TeSe5 (C2); PBE+D3(BJ) (remark: doubtful: the gap is so narrow that the bands may be inverted); average electron effective mass 0.07 m_0
GaInO6Zn3 (R3m, no. 160); PBE+D3(BJ); average electron effective mass 0.17 m_0; vs lab value: GaInO6Zn3 (R-3m): electron mass = 0.2 m_e (Seebeck coefficient against carrier density)
zirconium tetrabromide (P2/c, no. 13), -1.5% biaxial strain in the (001) plane; optB86b-vdW (remark: doubtful); average electron effective mass 2.49 m_0
chalcopyrite zinc germanium phosphide; r2SCAN+rVV10; average electron effective mass 0.36 m_0
Li3AlH6 (R-3), +3% uniaxial strain along [0001]; PBE+D3(BJ); average electron effective mass 0.62 m_0
chromium(II) fluoride (P21/c, no. 14), +1.5% uniaxial strain along [100]; DFT (PBE); average electron effective mass 2.58 m_0
AlB3N3P (Imm2), at 3 GPa; rev-vdW-DF2; average electron effective mass 0.56 m_0
kyawthuite (bismuth antimonate), +3.6% shear strain between [010] and [001]; DFT (PBEsol); average electron effective mass 0.71 m_0